compound  space group  case  lab value  method  remark  result
Cs$_{3}$NiO$_{2}$(CO$_{3}$)  No. 2  -  -  r2SCAN+U  -  E$_{f}$ -1.6 eV per atom
PbZnF6  R-3  -  -  r2SCAN meta-GGA  -  E$_{f}$ -2.3 eV per atom
beta2-F6Na2Th  -  -  -  r2SCAN meta-GGA  -  net magnetic moment μ 0.0 μB/atom
ordered Rb$_{0.5}$Na$_{0.5}$FeO$_{2}$  No. 7  -  -  DFT (PBE)  -  density 3.55 g/cm^3; energy above the convex hull of competing phases 29 meV atom⁻¹; cohesive energy of the solid 4.51 eV per atom
K2PtCl6-type K$_{2}$SiH$_{6}$  -  compare: mixture  -  DFT (PBE)  -  V$_{atom}$ (PBE) 13.49 Å³/atom; PBE formation energy -0.175 eV per atom
KY2CuSe4  Cmcm  -  -  HSE06 hybrid DFT  -  calculated bandgap 1.8 eV
Li$_{5}$PCl$_{2}$  No. 166  -  -  HSE06 hybrid DFT  -  calculated bandgap 1.5 eV
CaMgZr$_{2}$N$_{4}$  No. 166  -  -  r2SCAN meta-GGA  -  density 5.09 g/cm^3; energy above the convex hull of competing phases 13 meV atom⁻¹; cohesive energy of the solid 5.97 eV per atom
KMgVO4  Cc  -  -  HSE06 hybrid DFT  -  calculated bandgap 5.5 eV
NiSi  No. 194  -  NiSi (Pnma): volume 12.10 Å³/atom (diffraction)  DFT (PBE)  -  atomic volume 13 Å³/atom
(N$_{2}$)(S$_{8}$)$_{2}$(NS$_{4}$Cl)(AsCl$_{3}$)  No. 1  -  -  r2SCAN+D4  -  net magnetic moment μ 0.0 μB/atom
Fe$_{3}$GaO$_{6}$  No. 33  -  -  r2SCAN meta-GGA  -  max. atomic moment 3.81 μB; net magnetization 0.56 T; min(E$_{non}$-FM) − E$_{FM}$ -260 meV per magnetic atom
FeSiO$_{2}$(OH)$_{2}$  No. 6  -  -  r2SCAN+U  -  elastic shear modulus 83 GPa; Young's modulus 212 GPa
NaAuO$_{2}$  No. 63  -  -  the RPA on formation and cohesion (on PBEsol's orbitals)  -  cohesive energy E$_{coh}$ from ACFDT-RPA 3.04 eV per atom; RPA formation energy -0.79 eV per atom
PbW$_{2}$O$_{7}$  No. 42  -  -  HSE06 hybrid DFT  -  calculated smallest direct gap 3.03 eV
MnScO3  R3m  -  MnScO3 (hexagonal, P63cm): ordered moment 4 μB (for Mn, 4.2 K, approximate)  r2SCAN+U+rVV10  the magnetic order is undecided  max. atomic moment 3.19 μB; net magnetization 0.00 T